SevenNet-0+D3(BJ) (machine-learned potential) run on LiBaGaF6 (P-31c) finished: elastic stiffness coefficient c44 = 30.97 GPa, Poisson's ratio from the Hill-averaged bulk and shear moduli = 0.317, v_L (polycrystal) = 4.355 km/s, transverse acoustic velocity v_T in polycrystalline form = 2.255 km/s, Θ_D (elastic) = 305.3 K
PBE+D3(BJ) run on Cu2WS4 (P-42m) finished: lowest zone-center optical phonon frequency (negative if imaginary) = 90.89 cm^-1, mean electronic dielectric constant ε_∞ = 6.412
rev-vdW-DF2 run on WS2, atomically thin sheet finished: calculated direct gap E_g,dir = 1.897 eV
DFT (PBEsol) run on cubic CsPbF3 (Pm-3m) finished: E_form = -2.5 eV per atom
PBE+D3(BJ) run on MoSSe (P-3m1) finished: elastic stiffness coefficient c33 = 65.72 GPa, elastic stiffness coefficient c44 = 20.98 GPa, Poisson's ratio from the Hill-averaged bulk and shear moduli = 0.207
DFT (PBEsol) run on AuBe5-type LuCu5, +2% (001) biaxial strain, out-of-plane dimension fixed finished: density of electronic states g(E) within roughly 0.2 eV on either side of the Fermi level = 0.557 states/eV per atom, strain energy per atom = 8.579 meV per atom, mean in-plane stress σ_∥ (positive = tensile) = 5.080 GPa
MS2 run on TiSiO4 (P321) (remark: doubtful: it includes the strain energy of another functional's geometry) finished: E_form = -2.8 eV per atom
revPBE run on LaOCl (P4/nmm) (remark: doubtful) finished: hole effective mass (harmonic mean over directions) = 1.081 m_0
DFT (PBE) run on face-centered cubic Co finished: incompressibility = 207 GPa; vs experiment: bulk modulus = 182 GPa (300 K)
PBE+D3 run on In3GaTe2Se2, atomically thin sheet, +2% in-plane uniaxial strain perpendicular to the shortest lattice vector (remark: doubtful) finished: CBM depth below vacuum = 4.3 eV
SevenNet-l3i5 (machine-learned potential) run on SrTaNb2O6 (Amm2), +1.6% uniaxial strain along [001] finished: strain energy per atom = 2.092 meV per atom, stress along the uniaxial loading direction (positive for tension) = 3.142 GPa
PET-OMAD-S (machine-learned potential) run on Al3GaSb2As2 (Fmm2) (remark: without LO-TO splitting) finished: maximum zone-center phonon frequency (no LO-TO splitting) = 341 cm^-1
PBE+D3(BJ) run on NbMoSe3S (P3m1), -1.5% biaxial strain in the (0001) plane finished: strain component in the direction normal to (0001) = 0.496 %
DFT (r2SCAN) run on BaSrZrPbO6 (F-43m) (remark: doubtful) finished: hole effective mass (harmonic mean over directions) = 1.300 m_0
PET-MAD-S 1.6 (machine-learned potential) run on ZrC (F-43m), cell parameters taken from SnC finished: incompressibility = 160 GPa; vs experiment: unstrained ZrC (NaCl type, Fm-3m): bulk modulus = 227.9 GPa
EAM (force field) run on WPb2 (P6222), +1% biaxial strain in the (0001) plane finished: strain energy per atom = 2.916 meV per atom, mean in-plane stress σ_∥ (positive = tensile) = 1.767 GPa